DFT results

Mg2CdZnSe3S (Cm) was studied in HISS (remark: doubtful: it includes the strain energy of another functional's geometry), where its excess enthalpy over a mechanical mixture of Cm Mg2CdZnSe4 and Cm Mg2CdZnS4 equals -7.218 meV/atom.

Within DFT (r2SCAN), Sr2CuO2Cl (R-3m, no. 166) is found to have an atomic volume of 21 Å³ per atom. Experimentally, Sr2CuO2Cl (P3121) has a volume of 21.34 Å³/atom (diffraction).

Ga3AlP2As2 (P3m1) (+2.4% uniaxial strain along [1-100]) was studied in r2SCAN+D3(BJ)-ATM (remark: doubtful), where its average ε_∞ equals 9.588 and its direction-averaged n(0) equals 3.096.

Within r2SCAN+D3(BJ), Pt5S3Se5Te2 (P3m1, no. 156) (under an applied pressure of 8 GPa) is found to have a lowest ω_opt(Γ) (< 0 if imaginary) of 35.14 cm^-1.

Within DFT (r2SCAN), Ca6ZrSe8 (Fm-3m, no. 225) (under an applied pressure of 4 GPa) (remark: without LO-TO splitting) is found to have an ω_max(Γ) of 284 cm^-1.

TiSi2C3 (Pmm2, no. 25) was studied in PET-OMAD-S (machine-learned potential), where its G_H equals 88.12 GPa, its VRH-averaged elastic modulus E equals 229.3 GPa, its Voigt-Reuss-Hill Poisson ratio ν_VRH equals 0.301, its longitudinal wave speed c_L in a polycrystal equals 9.470 km s⁻¹, its polycrystalline transverse sound velocity equals 5.052 km s⁻¹ and its Debye temperature derived from elastic moduli equals 750.4 K.

KCa4Sb3 (P4/mmm) was studied in DFT (r2SCAN), where its formation energy per atom equals -1.0 eV per atom.

BaZnGaSi2 (I-4m2) was studied in HSE03, where its DOS within ~0.2 eV of E_F equals 0.177 states/eV per atom.

Within HSE12+SOC, HfScCu (P4/mmm, no. 123) is found to have an atomic volume of 19 Å³ per atom.

Bi2GeO5 (Cmc21) (+0.75% biaxial strain in the (100) plane) was studied in DFT (r2SCAN), where its atomic volume equals 15 Å³ per atom. Experimentally, unstrained Bi2GeO5 (Cmc21) has a volume of 14.46 Å³/atom (diffraction).

ZrMn2O6 (P-31m, no. 162) was studied in SevenNet-0 (machine-learned potential) (remark: not the ground state), where its K_0 equals 228 GPa.

Within DFT (r2SCAN), Ca4La2AlInO2 (I4/mmm, no. 139) is found to have an atomic volume of 24 Å³ per atom.

omega-Fe was studied in hybrid DFT (HSE06) (remark: without LO-TO splitting), where its ω_max(Γ) equals 244 cm^-1.

Within DFT (r2SCAN), Rb2AuCuTe2 (C2/m, no. 12) is found to have an average electron effective mass of 0.34 mₑ.

KPbSeI (R3m, no. 160) was studied in DFT (r2SCAN), where its lowest ω_opt(Γ) (< 0 if imaginary) equals 48.80 cm^-1, its isotropic average of the lattice thermal conductivity tensor at 300 K equals 1.139 W m-1 K-1, its 300 K lattice thermal conductivity (LTC) transverse to the c axis equals 1.296 W m-1 K-1, its c-axis component of the lattice thermal conductivity tensor at 300 K equals 0.825 W m-1 K-1 and its average lattice thermal conductivity of the isotopically pure crystal at 300 K equals 1.141 W m-1 K-1.

Pd3AuZn4 (P4/mmm, no. 123) was studied in DFT (PBEsol), where its K_0 equals 160 GPa.

Within PET-OMat-S (machine-learned potential), Au2AgCuIn2 (P-4m2, no. 115) is found to have a formation energy per atom of -0.1 eV per atom.

Within PET-MAD-S 1.6 (machine-learned potential), W4PdSi5 (P4/mmm, no. 123) is found to have a formation energy per atom of 0.0 eV per atom.

Within r2SCAN+SOC, TiNbSiC (P63mc, no. 186) is found to have a DOS within ~0.2 eV of E_F of 0.399 states/eV per atom.

Within DFT (r2SCAN), BeHg3Te4 (P-4m2) is found to have a formation energy per atom of -0.2 eV per atom.

MgAs2O6 (C2/m, no. 12) was studied in r2SCAN+D3(BJ), where its lowest ω_opt(Γ) (< 0 if imaginary) equals 100.4 cm^-1, its average ε_∞ equals 3.218 and its direction-averaged n(0) equals 1.794.

Within DFT (r2SCAN), CuGaI4 (I-4, no. 82) (under an applied pressure of 1 GPa) is found to have a lowest ω_opt(Γ) (< 0 if imaginary) of 45.95 cm^-1.

VMo2 (I4/mmm, no. 139) was studied in DFT (r2SCAN), where its phonon contribution to the basal-plane electrical resistivity at 300 K equals 4.698 micro-ohm cm, its c-axis resistivity due to electron-phonon scattering at 300 K equals 5.081 micro-ohm cm, its electron-phonon coupling strength λ equals 0.236 and its electron mean free path at 300 K equals 17.65 nm.

Li4TiS4 (I-42m, no. 121) was studied in DFT (r2SCAN), where its formation energy per atom equals -1.5 eV per atom.

Ti3Si (Pm-3m) was studied in AM05, where its formation energy per atom equals -0.5 eV per atom.

Within DFT (r2SCAN), SiGe (P-3m1) (-0.75% biaxial strain in the (0001) plane) is found to have an atomic volume of 21 Å³ per atom.

Within PET-OMAD-S (machine-learned potential), Nb4V2CN5 (P3m1, no. 156) is found to have a formation energy per atom of -1.2 eV per atom.

NbSnS2Se2 (P-3m1) (+2.4% biaxial strain in the (0001) plane) was studied in optB88-vdW, where its calculated energy gap equals 0.0 eV.

AgZnVO4 (I-4, no. 82) was studied in HISS (remark: doubtful), where its average electron effective mass equals 1.47 mₑ.

YAuCuIn (Imm2, no. 44) was studied in HSE12s, where its calculated energy gap equals 0.0 eV.

Within DFT (LDA), TiGaB (P-6m2, no. 187) ((0001) biaxial strain, ε = +0.5%) (remark: without LO-TO splitting) is found to have an ω_max(Γ) of 638 cm^-1.

Within PBEsol+D3(BJ), CsNaSeF6 (P312, no. 149) is found to have a calculated direct gap E_g,dir of 4.554 eV.